Calculated properties

GW (G0W0@HSE06) run on monoclinic GeSi2 [C2/m, monoclinic] finished: calculated direct band gap = 1.662 eV
TASK run on orthorhombic Ti2BiKO6 [Pmm2, orthorhombic] finished: calculated direct band gap = 4.175 eV [observed: K0.5Bi0.5TiO3 (alloy, P4mm): optical gap = 3.01 eV (ceramic, direct, UV-visible)]
hybrid DFT (HSE06) run on rhombohedral Bi2BeCs4 [R-3m, rhombohedral] finished: calculated direct band gap = 1.317 eV
hybrid DFT (HSE06) run on La6MoO12 [R-3], at 2 GPa finished: calculated direct band gap = 3.742 eV
GW (G0W0@HSE06) run on monoclinic PtSnTiSe6 [Cm, monoclinic] finished: calculated direct band gap = 1.378 eV
hybrid DFT (HSE06) run on delafossite InAgO2 [R-3m, rhombohedral], -0.8% (11-20) biaxial strain finished: calculated direct band gap = 2.659 eV [observed: unstrained InAgO2 (3-layer polytype, R-3m): smallest direct gap = 3.0 eV (powder, diffuse reflectance)]
hybrid DFT (HSE06) run on orthorhombic NaBF4, 4.5 GPa finished: calculated direct band gap = 11.22 eV
DFT (r2SCAN) run on orthorhombic Al4NP3 [Amm2, orthorhombic], -0.75% (001) biaxial strain (remark: doubtful: the gap is so narrow that the bands may be crossed or inverted) finished: calculated direct band gap = 0.068 eV
QSGW run on trigonal Li2H6PtO6 [P-3, trigonal] finished: calculated direct band gap = 6.596 eV
hybrid DFT (HSE06) run on cubic IrLiRb2O6 [Fm-3m, cubic] finished: calculated direct band gap = 1.248 eV, median optical transition energy E_med = 2.946 eV
TPSS run on trigonal RhLiNa2H6 [P-3m1, trigonal], -1.6% (0001) biaxial strain finished: calculated direct band gap = 3.333 eV
hybrid DFT (HSE06) run on BaAgSi2P3 [P21/m] finished: calculated direct band gap = 2.332 eV